Simulation summary

Q: What does DFT-r2SCAN give for CuVS2 (space group P63mc, No. 186)?
A: The formation energy is -0.83 eV/atom.

Q: What does DFT-PBE give for YCr3B4S12 (space group R32, No. 155)?
A: The total magnetic moment per atom is 0.00 μ_B/atom.

Q: What does DFT-r2SCAN give for Li3GaSn2 (space group I41/amd, No. 141)?
A: The density is 4.81 g/cm^3, the energy relative to competing phases is 26 meV/atom, the atomisation energy per atom is 2.69 eV/atom and the total DOS at the Fermi energy is 0.24 per eV per atom.

Task: estimate the DFT-r2SCAN result for strontium yttrium tantalate (Sr2YTaO6) (space group C2/m, No. 12) (no spin).
Answer: G-modulus 73 GPa and Young modulus 189 GPa

Task: estimate the r2SCAN+U result for CoRuO4 (space group I41md, No. 109).
Answer: density 6.47 g/cm^3, energy relative to competing phases 35 meV/atom and total DOS at the Fermi energy 0.36 per eV per atom

Q: What does r2SCAN+rVV10 give for Cs2AuBrCl6 (space group C2/m, No. 12)?
A: The density is 3.85 g/cm^3 and the atomisation energy per atom is 2.73 eV/atom.

Task: estimate the DFT-PBE result for ZrCo2Si4 (space group Cmcm, No. 63).
Answer: bulk elastic modulus 169 GPa

Task: estimate the DFT-PBE result for manganese diantimonide (MnSb2) (space group I4/mcm, No. 140).
Answer: largest site-resolved magnetic moment 3.14 μB, spontaneous magnetization 0.00 T, abs(P(E_F)) 0.0 % and energy gain of the FM state over the most stable alternative spin configuration -15 meV per magnetic atom
When MnSb2 (Pnnm) is measured, the ordered moment is 2.7 μB (for Mn, 4 K, powder neutron diffraction).